Sn3InO (Pm-3m), +2% biaxial strain in the (001) plane
functional: DFT-LDA
remark: without LO-TO splitting
maximum zone-center phonon frequency (no LO-TO splitting): 91 cm^-1

Lu₃GaC₂F₄ (Cm, No. 8)
functional: DFT (r2SCAN)
average distance from each atom to its closest neighbor: 2.151 Å
b lattice parameter: 3.422 Å
c-axis lattice parameter: 5.968 Å
average distance from the Ga site to its 6 nearest neighbors: 2.389 Å

Y₂ZrInO (P4/mmm, No. 123)
functional: DFT (PBEsol)
basal-plane ρλ: 16.62 10⁻¹⁶ Ω m²
ρλ along the c-axis: 20.49 10⁻¹⁶ Ω m²
Poisson's ratio (Voigt–Reuss–Hill average): 0.284
polycrystalline longitudinal elastic wave velocity vl: 5.068 km/s
polycrystalline shear wave velocity: 2.781 km/s
Debye temperature from elastic constants: 340.5 K

MgHfCuZn (F-43m)
functional: SevenNet-l3i5 (machine-learned potential)
Hill-averaged shear modulus GH: 39.04 GPa
VRH Young's modulus: 104.1 GPa
elastic stiffness constant C11: 143.5 GPa
elastic stiffness constant C12: 83.91 GPa
elastic stiffness constant C44: 46.78 GPa
Poisson's ratio (Voigt–Reuss–Hill average): 0.333

NaPS2 (R3m)
functional: DFT (PBEsol)
formation energy from the elements: -0.4 eV atom⁻¹

trigonal barium silicide, -0.75% equibiaxial strain in (11-20)
functional: DFT (r2SCAN)
length of lattice vector a: 4.038 Å
c-axis lattice parameter: 5.338 Å
ρ: 4.238 g cm⁻³
average distance from each atom to its closest neighbor: 2.714 Å
shortest center-to-vertex distance in the Si coordination polyhedron: 2.426 Å
maximum first-shell bond length around silicon: 2.437 Å
expt.: BaSi2 (high-pressure form, EuGe2 type, P-3m1): density = 4.26 g/cm³; unstrained BaSi2 (P-3m1): a = 4.065, c = 5.347 Å (polycrystal, powder XRD)

cadmium monosulfide (P4₂/mnm, No. 136)
functional: evGW@r²SCAN
computed min. direct gap: 2.651 eV
expt.: CdS (P63mc): band gap = 2.58 eV (at 1.3 K)

ordered Cs₀.₅Rb₁.₅Te₀.₇₅Se₀.₂₅ (Fmm2, No. 42)
functional: SevenNet-0 (machine-learned potential)
compression modulus: 11 GPa

Ti₃Ga (Pmmn, No. 59)
functional: DFT (r2SCAN)
resistivity ρ at 300 K: 67 uOhm cm

BaSrAuO₂I (C2/m, No. 12)
functional: DFT (r2SCAN)
remark: doubtful
average electron effective mass: 0.66 m₀

Zr₂PdSi₂ (Immm, No. 71)
functional: DFT (PBEsol)
remark: without LO-TO splitting
maximum zone-center phonon frequency (no LO-TO splitting): 443 cm^-1

HfSn₂SiO₈ (I-4m2, No. 119)
functional: DFT (PBEsol)
formation energy from the elements: -2.3 eV atom⁻¹

Pb4SiGe3 (Pmm2)
functional: hybrid DFT (HSE06)
formation energy from the elements: 0.3 eV atom⁻¹

Ca₄HgO₅ (I4/m, No. 87)
functional: mBEEF
computed Eg: 1.4 eV

indium monochloride (Cmcm, No. 63), +0.75% equibiaxial strain in (001)
functional: DFT (PBEsol)
strain-induced change in total energy: 0.185 meV/atom
average in-plane stress (tensile positive): 0.141 GPa

V₂Ir₃Si (P4/mmm, No. 123)
functional: DFT (PBEsol)
mean density of states in a window of roughly ±0.2 eV centred on EF: 0.663 states/eV per atom
Hill-averaged shear modulus GH: 151.8 GPa
VRH Young's modulus: 388.5 GPa
elastic stiffness constant C11: 573.5 GPa
elastic stiffness constant C12: 114.3 GPa
elastic stiffness constant C13: 196.8 GPa